{"formula": "Li2SnWO6", "sg": "P4/m", "case": "P = 2.5 GPa", "xc": "PET-OMAD-S (machine-learned potential)", "volume [Å3/atom]": 11}
{"formula": "BiTaO4", "sg": "Cmmm", "case": "started as Cmmm", "xc": "GGA-PBE", "volume [Å3/atom]": 15, "lab value": "BiTaO4 (Pnna): volume 13.72 Å³/atom (diffraction)"}